Simulation summary

crystal	symmetry	case	method	remark	result	observed
Hf2CuIr	Fm-3m	-	r2SCAN	doubtful	mean Fermi velocity ⟨v_F⟩ 4.121 10⁵ m/s	-
GaVO4	I-4	at 6 GPa	PBEsol	-	V/N 12.6 Å3/atom	-
BaSrTe2	R3m	-	PET-MAD-S 1.6 (machine-learned potential)	-	frequency of the lowest Γ-point optical mode (negative values denote imaginary frequencies) 75.06 cm^-1; κ_l,avg (300 K) 3.496 W/mK; basal-plane (⊥ c) lattice thermal conductivity at T = 300 K 3.233 W/mK; κ_L,c(300 K) 4.023 W/mK; directionally averaged lattice thermal conductivity at 300 K without isotope scattering 3.560 W/mK	-
NaNb3O8	C2/c	-	HSE06	-	frequency of the lowest Γ-point optical mode (negative values denote imaginary frequencies) 72.98 cm^-1	-
Pb3Sn3S4Se2	P3m1	uniaxially strained by +2% along [0001], zero transverse strain	HSE06	-	calculated minimum vertical band gap 0.604 eV	-
CsGeSbI6	P312	P = 2 GPa	PBE0	without LO-TO splitting	highest optical phonon frequency at Γ 172 cm^-1	-
Ba3Sn2O7	Cmmm	-	rigid-ion Morse (force field)	without LO-TO splitting	highest optical phonon frequency at Γ 742 cm^-1	-
KInCl4	I-4	-	PBEsol	-	ΔH_f -1.41 eV/atom	-
V2CSn MAX phase	P63/mmc	-	PBEsol	-	frequency of the lowest Γ-point optical mode (negative values denote imaginary frequencies) 76.02 cm^-1; phonon-limited basal-plane resistivity at 300 K 20.13 micro-ohm cm; phonon-limited electrical resistivity ρ_c at 300 K 41.88 micro-ohm cm; electron-phonon coupling constant λ 0.577; mean free path of electrons at 300 K 4.608 nm	-
Zn4S3Se	I4/mmm	-	mBEEF	-	electronic DOS in a window of about ±0.2 eV centered on the Fermi energy 0.127 states/eV per atom	-
ZrO2	P42/nmc	-	LAK	-	V/N 11.7 Å3/atom	volume 11.13 Å³/atom (diffraction)
CsCdInBr2Cl4	C2	-	r2SCAN	-	ΔH_f -1.55 eV/atom	-
MgZnO2	I41/amd	-2.25% biaxial strain in the (001) plane	r2SCAN	-	out-of-plane strain normal to (001) 2.348 %	-
Ba2AgCuSb2	P-6m2	-	PBEsol	-	ΔH_f -0.73 eV/atom	-
hexagonal NbB2	-	+1.6% (10-10) biaxial strain	MS2	-	electronic DOS in a window of about ±0.2 eV centered on the Fermi energy 0.362 states/eV per atom; mean Fermi velocity ⟨v_F⟩ 8.123 10⁵ m/s; E_strained − E_unstrained 9.169 meV per atom; avg. in-plane stress (+ = tension) 9.791 GPa	-
TiNbCN	Pmm2	-	PBEsol	-	frequency of the lowest Γ-point optical mode (negative values denote imaginary frequencies) 134.9 cm^-1	-
NaKO	R3m	-	TASK	doubtful	hole effective mass (harmonic mean over directions) 5.227 m_0	-
AgPS	Pnma	-	SevenNet-0 (machine-learned potential)	-	V/N 21.9 Å3/atom	-
Pd	Fm-3m	-1.6% (110) biaxial strain	LAK	-	electronic DOS in a window of about ±0.2 eV centered on the Fermi energy 2.246 states/eV per atom; mean Fermi velocity ⟨v_F⟩ 2.681 10⁵ m/s; direction-averaged Drude plasma frequency 6.708 eV; direction-averaged ρλ 4.946 10⁻¹⁶ Ω m²; E_strained − E_unstrained 3.779 meV per atom; avg. in-plane stress (+ = tension) -2.424 GPa	unstrained Pd (Fm-3m): plasma energy 5.5 eV
Ba2PbSiSe6	C2	-	PBEsol	-	calculated energy band gap 0.22 eV	-
TiAu4	I4/m	-	BEEF-vdW	-	electronic DOS in a window of about ±0.4 eV centered on the Fermi energy 0.841 states/eV per atom	-
TaZrCrRu	P4mm	-	PBEsol	-	total magnetic moment per atom 0.12 μB per atom	-
Y2Ir3Zn	R-3m	-	MACE-MPA-0 (machine-learned potential)	-	V/N 18.1 Å3/atom	-
TiTa5C6	P-3m1	-	PBEsol	-	frequency of the lowest Γ-point optical mode (negative values denote imaginary frequencies) 80.21 cm^-1; phonon-limited basal-plane resistivity at 300 K 16.99 micro-ohm cm; phonon-limited electrical resistivity ρ_c at 300 K 17.45 micro-ohm cm; electron-phonon coupling constant λ 0.662; mean free path of electrons at 300 K 4.987 nm	-